[PBEsol+D3] KNaAu2Te2 (P-3m1, #164) (remark: doubtful: it includes the strain energy of another functional's geometry): E_f = -0.41 eV/atom
[DFT-HSE06] NaAuPbSe2 (P2/c, #13): computed E_g = 1.43 eV
[N12-SX] AuCdI3 (C2/m): computed minimum direct band gap = 1.853 eV
[rVV10] Sr4Br3ClI4 (P1, #1): K_0 = 14 GPa
[DFT-r2SCAN] NbMoSeTe3 (P3m1, #156), -3% biaxial strain parallel to (0001): computed E_g = 0.00 eV
[DFT-HSE06] K2PtAs2 (Cmcm), on the lattice of K2PtP2: computed E_g = 1.09 eV
[DFT-PBEsol] CaAgCu4 (F-43m) (remark: without LO-TO splitting): highest optical phonon frequency at Γ = 277 cm⁻¹
[vdW-DF3-opt2] Ti5InAl4 (P4/mmm, #123): electronic density of states near the Fermi level (within about 0.2 eV) = 0.862 states/eV per atom
[MACE-MPA-0+D3(BJ) (machine-learned potential)] bismuthinite (Bi2S3), +0.75% biaxial strain parallel to (100): energy difference ΔE with respect to the unstrained lattice = 0.743 meV atom⁻¹, average in-plane normal stress (+ tensile, − compressive) = 0.641 GPa
[DFT-r2SCAN] BaCrF6 (R-3m), +0.5% biaxial strain in the (0001) plane: ε_zz (z normal to the (0001) plane) = -0.238 %
[r2SCAN+rVV10] tetragonal LaNbO4: computed minimum direct band gap = 4.734 eV; vs experiment: LaNbO4 (C2/c): optical gap = 4.35 eV (from a fit that allows for excitons, at an unstated temperature, by diffuse reflectance, on a powder)
[DFT-r2SCAN] NaAg2AlF6 (R-3, #148) (remark: without LO-TO splitting): highest optical phonon frequency at Γ = 580 cm⁻¹
[PET-OMAD-S+D3(BJ) (machine-learned potential)] zinc-blende InSb (F-43m), at 1 GPa: mean κ_lat (T = 300 K) = 12.63 W/m·K, average lattice thermal conductivity of the isotopically pure crystal at 300 K = 12.71 W/m·K; vs experiment: InSb (zincblende, F-43m) at ambient pressure: thermal conductivity = 18 W/(m K) (298 K)
[RPA@PBEsol] MoTaS2Se2 (P-6m2, #187) (remark: doubtful: it includes the strain energy of another functional's geometry): E_f = -0.98 eV/atom
[DFT-PBEsol] YCuSi (P4/nmm, #129): K_0 = 103 GPa
[MS-B86bl] KTaF6 (Fm-3m, #225): E_f = -3.13 eV/atom